Calculated properties

Formula  Space group  Theory  Result  measured
tetragonal Nb₅Sb₄  I4/m  r2SCAN meta-GGA  electron-phonon interaction constant λel-ph 0.37; partial λ of the lowest three phonon branches relative to λ_tot 19 %; superconducting critical temperature Tc 0.13 K; anisotropic Tc 0.18 K; McMillan Tc 0.16 K; superconducting transition temperature from the Allen–Dynes formula 0.16 K  superconducting temperature 8.6 K
Ca2Pt2Cd  Immm  PBEsol + spin-orbit coupling  electron-phonon interaction constant λel-ph 0.23; partial λ of the lowest three phonon branches relative to λ_tot 35 %; superconducting critical temperature Tc 0.00 K; anisotropic Tc 0.00 K; Sommerfeld constant γ including the electron-phonon factor (1 + λ) 6.1 mJ/(K² mol of formula units); spin-summed Fermi-level DOS 0.42 per eV per atom  -
tetragonal CaGe₂Ir₂  I4/mmm  PBEsol + spin-orbit coupling  electron-phonon interaction constant λel-ph 0.24; partial λ of the lowest three phonon branches relative to λ_tot 38 %; superconducting critical temperature Tc 0.00 K; anisotropic Tc 0.00 K; Sommerfeld constant γ including the electron-phonon factor (1 + λ) 4.1 mJ/(K² mol of formula units); spin-summed Fermi-level DOS 0.28 per eV per atom  -
Cu3Au-type Cu₃Pt  -  r2SCAN meta-GGA  electron-phonon interaction constant λel-ph 0.13; partial λ of the lowest three phonon branches relative to λ_tot 37 %; superconducting critical temperature Tc 0.00 K; anisotropic Tc 0.00 K; Sommerfeld constant γ including the electron-phonon factor (1 + λ) 4.4 mJ/(K² mol of formula units); spin-summed Fermi-level DOS 0.41 per eV per atom  -
orthorhombic C₂CoEr  Amm2  r2SCAN meta-GGA  electron-phonon interaction constant λel-ph 0.28; partial λ of the lowest three phonon branches relative to λ_tot 20 %; critical temperature for superconductivity with the 4f electrons treated as nonmagnetic 0.00 K; Tc (anisotropic gap, no 4f moments) 0.00 K; Sommerfeld constant γ including the electron-phonon factor (1 + λ) 4.4 mJ/(K² mol of formula units); spin-summed Fermi-level DOS 0.36 per eV per atom  -
WAl12  Im-3  PBEsol + spin-orbit coupling  electron-phonon interaction constant λel-ph 0.31; partial λ of the lowest three phonon branches relative to λ_tot 14 %; superconducting critical temperature Tc 0.00 K; anisotropic Tc 0.00 K; Sommerfeld constant γ including the electron-phonon factor (1 + λ) 12 mJ/(K² mol of formula units); spin-summed Fermi-level DOS 0.30 per eV per atom  -
hexagonal Ga₃Pt₂RuSc₃  P6̄2m  PBEsol + spin-orbit coupling  electron-phonon interaction constant λel-ph 0.51; partial λ of the lowest three phonon branches relative to λ_tot 27 %; superconducting critical temperature Tc 1.1 K; anisotropic Tc 1.2 K; McMillan Tc 1.3 K; superconducting transition temperature from the Allen–Dynes formula 1.4 K  -
cubic N₃OTi₄  Pm3̄m  r2SCAN meta-GGA  electron-phonon interaction constant λel-ph 1.19; partial λ of the lowest three phonon branches relative to λ_tot 43 %; superconducting critical temperature Tc 23 K; anisotropic Tc 24 K; McMillan Tc 23 K; superconducting transition temperature from the Allen–Dynes formula 24 K  -
hexagonal MgP₄Rh₆  P6̄m2  r2SCAN meta-GGA  electron-phonon interaction constant λel-ph 0.51; partial λ of the lowest three phonon branches relative to λ_tot 25 %; superconducting critical temperature Tc 1.2 K; anisotropic Tc 1.0 K; McMillan Tc 1.4 K; superconducting transition temperature from the Allen–Dynes formula 1.4 K  -
tetragonal PdSn₃Sr  I4mm  PBEsol + spin-orbit coupling  electron-phonon interaction constant λel-ph 0.40; partial λ of the lowest three phonon branches relative to λ_tot 37 %; superconducting critical temperature Tc 0.16 K; anisotropic Tc 0.17 K; McMillan Tc 0.19 K; superconducting transition temperature from the Allen–Dynes formula 0.19 K  -
ThGeSe  I4/mmm  PBEsol + spin-orbit coupling  electron-phonon interaction constant λel-ph 0.47; partial λ of the lowest three phonon branches relative to λ_tot 42 %; superconducting critical temperature Tc 0.55 K; anisotropic Tc 1.5 K; McMillan Tc 0.63 K; superconducting transition temperature from the Allen–Dynes formula 0.64 K  -
fluorite-type ScH2  Fm-3m  r2SCAN meta-GGA  electron-phonon interaction constant λel-ph 0.31; partial λ of the lowest three phonon branches relative to λ_tot 78 %; superconducting critical temperature Tc 0.00 K; anisotropic Tc 0.00 K; Sommerfeld constant γ including the electron-phonon factor (1 + λ) 2.1 mJ/(K² mol of formula units); spin-summed Fermi-level DOS 0.22 per eV per atom  -
WN  Cm  r2SCAN meta-GGA  electron-phonon interaction constant λel-ph 0.14; partial λ of the lowest three phonon branches relative to λ_tot 43 %; superconducting critical temperature Tc 0.00 K; anisotropic Tc 0.00 K; Sommerfeld constant γ including the electron-phonon factor (1 + λ) 0.55 mJ/(K² mol of formula units); spin-summed Fermi-level DOS 0.10 per eV per atom  -
tetragonal Au₂Si₂Y  I4/mmm  PBEsol + spin-orbit coupling  electron-phonon interaction constant λel-ph 0.38; partial λ of the lowest three phonon branches relative to λ_tot 27 %; superconducting critical temperature Tc 0.16 K; anisotropic Tc 0.19 K; McMillan Tc 0.20 K; superconducting transition temperature from the Allen–Dynes formula 0.20 K  -
orthorhombic B₄La₂Rh₅  Fmmm  r2SCAN meta-GGA  electron-phonon interaction constant λel-ph 0.35; partial λ of the lowest three phonon branches relative to λ_tot 17 %; superconducting critical temperature Tc 0.00 K; anisotropic Tc 0.21 K; Sommerfeld constant γ including the electron-phonon factor (1 + λ) 12 mJ/(K² mol of formula units); spin-summed Fermi-level DOS 0.35 per eV per atom  -
hexagonal Fe₃SiZr₂  P6₃/mmc  DFT (PBEsol)  electron-phonon coupling strength in the minority spin channel 0.29; spin-resolved λtr for the minority channel 0.29  -
hexagonal CuGe  P6₃/mmc  r2SCAN meta-GGA  electron-phonon interaction constant λel-ph 0.61; partial λ of the lowest three phonon branches relative to λ_tot 62 %; superconducting critical temperature Tc 1.8 K; anisotropic Tc 2.2 K; McMillan Tc 2.0 K; superconducting transition temperature from the Allen–Dynes formula 2.1 K  -
tetragonal AsZr₃  P4₂/n  DFT (PBEsol)  electron-phonon interaction constant λel-ph 0.48; partial λ of the lowest three phonon branches relative to λ_tot 6 %; superconducting critical temperature Tc 0.93 K; anisotropic Tc 1.0 K; McMillan Tc 1.0 K; superconducting transition temperature from the Allen–Dynes formula 1.1 K  -
cubic AuIn₂Na₃  Fd3̄m  r2SCAN meta-GGA  electron-phonon interaction constant λel-ph 0.50; partial λ of the lowest three phonon branches relative to λ_tot 12 %; superconducting critical temperature Tc 0.61 K; anisotropic Tc 0.66 K; McMillan Tc 0.72 K; superconducting transition temperature from the Allen–Dynes formula 0.73 K  -
CGaNb₂ MAX phase  -  r2SCAN meta-GGA  electron-phonon interaction constant λel-ph 0.43; partial λ of the lowest three phonon branches relative to λ_tot 19 %; superconducting critical temperature Tc 0.71 K; anisotropic Tc 0.84 K; McMillan Tc 0.83 K; superconducting transition temperature from the Allen–Dynes formula 0.84 K  -
RhSn  P213  r2SCAN meta-GGA  electron-phonon interaction constant λel-ph 0.15; partial λ of the lowest three phonon branches relative to λ_tot 18 %; superconducting critical temperature Tc 0.00 K; anisotropic Tc 0.00 K; Sommerfeld constant γ including the electron-phonon factor (1 + λ) 1.3 mJ/(K² mol of formula units); spin-summed Fermi-level DOS 0.23 per eV per atom  -
tetragonal CaPtSi₃  I4mm  r2SCAN meta-GGA  electron-phonon interaction constant λel-ph 0.51; partial λ of the lowest three phonon branches relative to λ_tot 27 %; superconducting critical temperature Tc 1.7 K; anisotropic Tc 1.8 K; McMillan Tc 2.0 K; superconducting transition temperature from the Allen–Dynes formula 2.0 K  superconducting temperature 2.3 K (from the heat capacity's onset, on a polycrystal with impurity phases)
Cu6ZnGa  P-6m2  r2SCAN meta-GGA  electron-phonon interaction constant λel-ph 0.24; partial λ of the lowest three phonon branches relative to λ_tot 24 %; superconducting critical temperature Tc 0.00 K; anisotropic Tc 0.00 K; Sommerfeld constant γ including the electron-phonon factor (1 + λ) 6.4 mJ/(K² mol of formula units); spin-summed Fermi-level DOS 0.27 per eV per atom  -
tetragonal Nb₅P₄Pd₄  I4/m  r2SCAN meta-GGA  electron-phonon interaction constant λel-ph 0.43; partial λ of the lowest three phonon branches relative to λ_tot 16 %; superconducting critical temperature Tc 0.51 K; anisotropic Tc 0.60 K; McMillan Tc 0.59 K; superconducting transition temperature from the Allen–Dynes formula 0.60 K  -
rhombohedral Cu₈In₃Y  R3m  r2SCAN meta-GGA  electron-phonon interaction constant λel-ph 0.17; partial λ of the lowest three phonon branches relative to λ_tot 21 %; superconducting critical temperature Tc 0.00 K; anisotropic Tc 0.00 K; Sommerfeld constant γ including the electron-phonon factor (1 + λ) 6.1 mJ/(K² mol of formula units); spin-summed Fermi-level DOS 0.18 per eV per atom  -
orthorhombic GeNiY  Pnma  r2SCAN meta-GGA  electron-phonon interaction constant λel-ph 0.43; partial λ of the lowest three phonon branches relative to λ_tot 16 %; superconducting critical temperature Tc 0.48 K; anisotropic Tc 0.54 K; McMillan Tc 0.54 K; superconducting transition temperature from the Allen–Dynes formula 0.55 K  -
cubic Laves phase GdPt₂  -  DFT (PBEsol)  electron-phonon coupling strength in the minority spin channel 0.15; spin-resolved λtr for the minority channel 0.16  -
tetragonal AgPt₅Si  P4/mmm  PBEsol + spin-orbit coupling  electron-phonon interaction constant λel-ph 0.28; partial λ of the lowest three phonon branches relative to λ_tot 29 %; superconducting critical temperature Tc 0.00 K; anisotropic Tc 0.00 K; Sommerfeld constant γ including the electron-phonon factor (1 + λ) 13 mJ/(K² mol of formula units); spin-summed Fermi-level DOS 0.60 per eV per atom  -
hexagonal Ge₂IrSc₃Zn₃  P6̄2m  PBEsol + spin-orbit coupling  electron-phonon interaction constant λel-ph 0.40; partial λ of the lowest three phonon branches relative to λ_tot 35 %; superconducting critical temperature Tc 0.24 K; anisotropic Tc 0.32 K; McMillan Tc 0.29 K; superconducting transition temperature from the Allen–Dynes formula 0.29 K  -
B2 WMo  Pm-3m  PBEsol + spin-orbit coupling  electron-phonon interaction constant λel-ph 0.34; partial λ of the lowest three phonon branches relative to λ_tot 42 %; superconducting critical temperature Tc 0.00 K; anisotropic Tc 0.14 K; Sommerfeld constant γ including the electron-phonon factor (1 + λ) 3.3 mJ/(K² mol of formula units); spin-summed Fermi-level DOS 0.53 per eV per atom  -
tetragonal SiTa₂  I4/mcm  r2SCAN meta-GGA  electron-phonon interaction constant λel-ph 0.40; partial λ of the lowest three phonon branches relative to λ_tot 38 %; superconducting critical temperature Tc 0.28 K; anisotropic Tc 0.37 K; McMillan Tc 0.31 K; superconducting transition temperature from the Allen–Dynes formula 0.31 K  -
rhombohedral P₄SbY₅  R3̄m  r2SCAN meta-GGA  electron-phonon interaction constant λel-ph 0.16; partial λ of the lowest three phonon branches relative to λ_tot 22 %; superconducting critical temperature Tc 0.00 K; anisotropic Tc 0.00 K; Sommerfeld constant γ including the electron-phonon factor (1 + λ) 3.9 mJ/(K² mol of formula units); spin-summed Fermi-level DOS 0.14 per eV per atom  -